Compound, Symmetry, System, Theory, Remark, Result, measured
Ge4S2SeTe, Pm, -, HSE06, -, "theoretical direct gap Eg,dir 1.205 eV", -
InBN2, C2/m, -, r2SCAN, doubtful: the gap is so narrow that the bands may be inverted, directionally averaged hole effective mass (harmonic mean) 1.224 m₀, -
beta-Ge3N4, -, -, PBE0@PBE, -, "theoretical direct gap Eg,dir 4.160 eV", -
ThSbTe, P4/nmm, -, PBEsol, -, C33 124.3 GPa; C44 35.23 GPa; Poisson's ratio (Voigt–Reuss–Hill average) 0.306; polycrystalline longitudinal sound velocity 3.675 km/s; shear sound speed (polycrystalline) 1.942 km/s; Debye temperature (elastic) 210.7 K, -
Sr2SnZrO6, Fm-3m, -, r²SCAN+rVV10, -, "theoretical direct gap Eg,dir 4.957 eV", -
MnTe, P63/mmc, P = 3 GPa, PBEsol, -, ΔV/V -7.131 %, -
Cu2CdSnTe2S2, Fmm2, under biaxial strain of +3% in the (001) plane, HSE06+D3(BJ)-ATM, -, theoretical band gap Eg 0.53 eV, -
PtCo3Ge2Si2, Pm, "+2% uniaxial strain along [001], other dimensions held", PBEsol, -, theoretical band gap Eg 0.00 eV, -
antifluorite Mg2Pb, -, using the Mg2Sn cell parameters, CHGNet 0.3.0 (machine-learned potential), -, modulus of rigidity (Hill average) 1.92 GPa; aggregate Young's modulus Y (VRH) 5.66 GPa; C11 37.62 GPa; C12 33.13 GPa; C44 1.73 GPa; Poisson's ratio (Voigt–Reuss–Hill average) 0.473, "unstrained Mg2Pb (Fm-3m): shear modulus 28.4 GPa (Voigt average from measured stiffnesses), Young's modulus 68.2 GPa, C11 71.7 GPa, C12 22.1 GPa, C44 30.9 GPa, Poisson's ratio 0.21"
GeZrO4, P-4m2, -, rigid-ion Morse (force field), -, V/N 10.9 Å³/atom, GeZrO4 (I41/a): volume 10.41 Å³/atom (diffraction)
Fe8CN, Fm-3m, -, PBE, -, V/N 10.8 Å³/atom, -
Pu2C3-type Y2C3, -, under biaxial strain of +2.25% in the (001) plane, r2SCAN, -, V/N 14.5 Å³/atom, -
AgNiAl2, P-6m2, -, PET-OMat-S (machine-learned potential), -, V/N 14.6 Å³/atom, -
MgZn2O3, P63mc, -, HSE06@PBE, -, theoretical band gap Eg 3.08 eV, "MgZn2O3 (alloy, P63mc): band gap 3.99 eV (film, optical transmission)"
LuH2Cl, P6/mmm, -, PET-OMAD-S (machine-learned potential), -, formation energy per atom -0.96 eV per atom, -
A15 Nb3Pb, Pm-3n, -, revPBE, "doubtful: the average over energy may be far from the value at the Fermi level itself, and can even change the other way", DOS within ~0.2 eV of EF 1.414 states/eV per atom, -